Computed values

[GGA-PBEsol] SiO2 (Pna21), (010) surface, 10.6 Å film: ionization potential = 8.02 eV [experiment: SiO2 (amorphous): ionisation energy = 9.4 eV]
[GGA-PBE] beta-CuCl, (10-10)-oriented surface, 13.2 Å thick: ionization potential = 5.36 eV
[DFT-LDA] orthorhombic ZrGeTe4 (Cmc21, No. 36), (110)-oriented surface, 3.8 Å thick: ionization potential = 5.15 eV
[GGA-PBE] wurtzite InSb (P63mc), (10-10) surface, 8.1 Å film: ionization potential = 4.60 eV [experiment: InSb (F-43m): ionisation energy = 4.8 eV (photoemission threshold)]
[DFT-LDA] ScGaO3 (R3c), (11-20) surface, 5.2 Å film: ionization potential = 6.78 eV
[GGA-PBE] orthorhombic ordered Ge0.25Si0.75 (Cmcm, No. 63), (110)-oriented surface, hydrogen-terminated film, 19.0 Å thick: ionization potential = 4.59 eV
[GGA-PBE] rhombohedral Mg2AsI (R3m, No. 160), (11-20)-oriented surface, 6.6 Å thick (remark: doubtful: the cell's symmetry or starting geometry may have kept it from a lower structure): ionization potential = 4.91 eV
[GGA-PBEsol] orthorhombic Al2ScLaO6 (Imm2, No. 44), (100)-oriented surface, 10.6 Å thick (remark: doubtful: the cells may differ in a second way, such as a distortion that only some of them made, so their differences needn't come from the stated change): ionization potential = 5.64 eV
[GGA-PBEsol] rhombohedral GaInO3 (R3c, No. 161), (11-20)-oriented surface, 10.5 Å thick: ionization potential = 7.06 eV
[GGA-PBE] monoclinic ZnCd3S2Se2 (Cm, No. 8), (010)-oriented surface, 10.4 Å thick: ionization potential = 5.79 eV
[GGA-PBEsol] tetragonal ordered Hf0.5Zr0.5O2 (P-421m, No. 113), (001)-oriented surface, 6.4 Å thick: ionization potential = 6.40 eV
[GGA-PBE] rhombohedral CdPbSSe (R3m, No. 160), (11-20)-oriented surface, 4.2 Å thick: ionization potential = 5.18 eV
[GGA-PBEsol] wurtzite LiCl, (11-20)-oriented surface, 13.7 Å thick: ionization potential = 7.57 eV
[PBEsol+D3(BJ)] cuprite Cu2O, (111)-oriented surface, 9.8 Å thick: ionization potential = 4.87 eV [experiment: ionisation energy = 5.62 eV (cuprite, simple cubic, (111) face, 300 K, photoemission with 6 eV laser light)]
[HSE06@PBE] trigonal ordered Cd0.5Zn0.5O (P3m1, No. 156), (11-20)-oriented surface, 5.2 Å thick: ionization potential = 7.10 eV
[PBEsol+D3(BJ)] orthorhombic Ga2InP2As (Imm2, No. 44), (010)-oriented surface, 4.0 Å thick: ionization potential = 4.97 eV
[GGA-PBE] MgCsCl3, slab model of the (11-20) surface, about 7 Å thick, orientation given in the ordered crystal's axes, with hydrogen in place of the outermost chlorine: ionization potential = 5.35 eV
[DFT-LDA] zincblende Si0.5Ge0.5, (110)-oriented surface, hydrogen-terminated film, 15.9 Å thick: ionization potential = 4.28 eV
[GGA-PBEsol] wurtzite AlN (P63mc, No. 186), (10-10)-oriented surface, 13.6 Å thick: ionization potential = 5.71 eV [experiment: AlN (P63mc): ionisation energy = 9.5 eV (air-exposed epitaxial film, unchanged after sputter and anneal, synchrotron ARUPS)]
[PBEsol+D3] GaSb, (110) film, about 9 Å thick, with As for the outermost Sb: ionization potential = 4.65 eV
[GGA-PBE] CdI2-type MgBr2 (P-3m1, No. 164), two-dimensional crystal, 2 layers thick: ionization potential = 7.32 eV
[vdW-DF-cx] monoclinic Be4Mg2P3N (Cm, No. 8), (010)-oriented surface, 5.3 Å thick: ionization potential = 4.81 eV
[HSE06@PBE] orthorhombic ordered GeS0.5Se0.5 (Pmc21, No. 26), two-dimensional crystal, 1-layer: ionization potential = 4.82 eV [experiment: GeS0.5Se0.5 (alloy, Pnma): ionisation energy = 5.6 eV (XPS)]
[HSE06@PBE] cubic diamond (C), (110)-oriented surface, hydrogen-terminated film, 3.8 Å thick: ionization potential = 4.48 eV
[r2SCAN meta-GGA] tetragonal HfO2 (P42/nmc, No. 137), (100)-oriented surface, 9.0 Å thick: ionization potential = 5.26 eV
[GGA-PBE] rutile TiO2, (100)-oriented surface, 9.2 Å thick: ionization potential = 7.73 eV [experiment: TiO2 (P42/mnm): ionisation energy = 8.2 eV ((110) face)]
[GGA-PBE] Sb3Ga3Se6TeS2, two-dimensional crystal (remark: doubtful): ionization potential = 4.86 eV
[GGA-PBE] monoclinic Bi4PO4Cl (C2/m, No. 12), (010)-oriented surface, 3.9 Å thick: ionization potential = 4.63 eV
[r2SCAN+rVV10] orthorhombic SnPb2Se3 (Immm, No. 71), (100)-oriented surface, 8.5 Å thick: ionization potential = 4.65 eV
[HSE06@PBE] ilmenite SnMgO3, (0001)-oriented surface, 14.1 Å thick: ionization potential = 7.44 eV
[r2SCAN+D3(BJ)] trigonal Mg3HgS2Se2 (P3m1, No. 156), (11-20)-oriented surface, 4.1 Å thick: ionization potential = 6.31 eV
[PBE0@PBE] trigonal AlGaB2N4 (P3m1, No. 156), (11-20)-oriented surface, 4.3 Å thick: ionization potential = 6.25 eV